Calculated properties

PbFCl-type BaFI was studied in PET-OMAD-S (machine-learned potential), where its B0 equals 29 GPa. Measurements on it find a bulk modulus of 36 GPa (powder, high-pressure X-ray diffraction).
SrMg2N2 (space group P-3m1) (+0.8% biaxial strain in the (0001) plane) was studied in PBEsol, where its average volume per atom equals 14.4 Å3/atom.
NbCoCuAl (space group No. 99) was studied in PBEsol, where its B0 equals 181 GPa.
Within PBE, Si2CSn (space group No. 42) is found to have a formation energy of 0.39 eV/atom.